First-principles data

1. CdCu2GeS2Se2 [Fmm2, #42]: hybrid DFT (HSE06) energy of formation -0.50 eV per atom
2. KAsF4 [C2, #5], biaxial ε∥ = +1.5%, (001) plane: DFT (PBEsol) (remark: without LO-TO splitting) top optical phonon 590 cm⁻¹
3. ordered Cd0.25Zn0.75O [Amm2, #38]: TM (remark: doubtful: the cell isn't fully relaxed) computed band gap 0.23 eV [lab value: Cd0.25Zn0.75O (alloy, P63mc): band gap 2.46 eV (film, near-band-edge luminescence)]
4. IrPbRbH6 [P3m1, #156]: DFT (LDA) energy of formation -0.34 eV per atom
5. SnNi2Ba2SbGe4 [Amm2, #38]: PBEsol+DMFT largest lasting moment of a d shell in the paramagnet 0.027 μB, largest instantaneous moment of a d shell 0.969 μB, mass enhancement of the quasiparticles 1.084
6. MoTa5Si2 [P-4m2, #115]: optB86b-vdW density of states within about 0.2 eV of the Fermi level 0.886 states/eV per atom
7. ScLuS2O6ClF [Pm, #6]: SevenNet-0 (machine-learned potential) energy of formation -2.31 eV per atom
8. TlLiNaSb [R3m, #160]: WC (remark: doubtful: it relaxed to a cell whose proportions differ from the given one's by over 8%) energy of formation -0.30 eV per atom
9. zinc indium selenide (ZnIn2Se4) [P-42m, #111]: optB88-vdW+U mean electron mass 0.11 electron masses
10. indium trichloride (InCl3) [R-3, #148], under 3 GPa pressure: r2SCAN+D3(BJ) lattice constant a 6.228 Å, lattice constant c 16.75 Å, density 3.917 g/cm³, mean distance to the nearest neighbour 2.507 Å, mean distance from the In site to its 6 nearest neighbours 2.507 Å [lab value: InCl3 (C2/m) at ambient pressure: density 3.46 g/cm³ (298 K)]
11. ZnSbP [P3m1, #156], in the unit cell of HgSbP: optB88-vdW lowest optical phonon at the zone centre (negative if imaginary) 95.00 cm⁻¹
12. nickel tungsten oxide (NiWO4) [P2/c, #13], biaxial ε∥ = -0.75%, (010) plane: DFT (r2SCAN) (remark: not the ground state) lowest optical phonon at the zone centre (negative if imaginary) 97.90 cm⁻¹
13. TaCs2OBrCl4 [I4mm, #107]: DFT (PBEsol) volume 30.4 Å³ per atom
14. Ca4SbAs [P4/mmm]: DFT (LDA) volume 28.9 Å³ per atom
15. ordered Ba0.25Ca0.75Se [Cmmm, #65], in the unit cell of BaCa3S4: DSH computed band gap 3.07 eV
16. BaSr5SO3Te2 [Cm]: DFT (PBEsol) (remark: doubtful) static permittivity 21.2
17. Heusler Co2MnGa [Fm-3m], -0.8% uniaxial strain along [110]: hybrid DFT (HSE06) net moment 1.87 μB per atom [lab value: unstrained Co2MnGa (L21 full Heusler (Cu2MnAl type), Fm-3m): saturation moment per atom 1.012 μB (magnetometry)]
18. Al2Ga3As4Sb [R3m, #160]: GFN1-xTB (tight binding) shear modulus (Hill average) 24.11 GPa, Young's modulus (Hill average) 63.69 GPa, elastic constant C11 94.53 GPa, elastic constant C12 46.69 GPa, elastic constant C13 35.42 GPa, elastic constant C33 108.3 GPa
19. MgAuPd2 [P4/mmm]: hybrid DFT (HSE06) (remark: without LO-TO splitting) top optical phonon 227 cm⁻¹
20. Ti3WNi2 [P4/mmm], on the lattice of Ti3WIr2: DFT (PBEsol) resistivity times mean free path, ρλ (along c) 10.51 10⁻¹⁶ Ω m²
21. TlKH2Cl4 [I422, #97]: DFT (LDA) mean electron mass 0.51 electron masses
22. V5WC3 [P3m1]: DFT (r2SCAN) density 7.915 g/cm³, mean distance to the nearest neighbour 2.030 Å, lattice constant a 2.911 Å, lattice constant c 13.57 Å, mean distance from the V site to its 3 nearest neighbours 2.021 Å
23. NbHf2Se6 [R-3, #148]: rVV10 density of states within about 0.4 eV of the Fermi level 0.491 states/eV per atom
24. ordered BaAs0.5P3.5 [P1, #1]: DFT (PBEsol) computed band gap 0.49 eV
25. Ga2Mg6N [Fm-3m, #225]: hybrid DFT (HSE06) density of states within about 0.2 eV of the Fermi level 0.343 states/eV per atom
26. AlSr2O3H [I4mm, #107]: SevenNet-0 (machine-learned potential) lowest optical phonon at the zone centre (negative if imaginary) 107.4 cm⁻¹
27. La4S2TeSeH4 [C2/m, #12], biaxial ε∥ = +0.75%, (010) plane: DFT (r2SCAN) longest distance from S to its first shell of neighbours 3.103 Å, strain normal to the (010) plane -0.414 %
28. φ-In2Ag [I4/mcm, #140]: vdW-DF-cx density of states within about 0.2 eV of the Fermi level 0.396 states/eV per atom
29. SnRh3 [Pm-3m, #221]: hybrid DFT (HSE06) density of states within about 0.2 eV of the Fermi level 0.549 states/eV per atom, mean Fermi velocity 5.194 10⁵ m/s
30. W6B3C [Amm2, #38]: DFT (r2SCAN) volume 11.4 Å³ per atom
31. Ta2Mo [C2/m]: DFT (r2SCAN) density of states within about 0.2 eV of the Fermi level 0.927 states/eV per atom, mean Fermi velocity 4.845 10⁵ m/s, Drude plasma energy (mean over directions) 6.718 eV, resistivity times mean free path, ρλ (mean over directions) 6.853 10⁻¹⁶ Ω m²
32. AlGa2InSb4 [P3m1, #156]: hybrid DFT (HSE06) energy of formation -0.23 eV per atom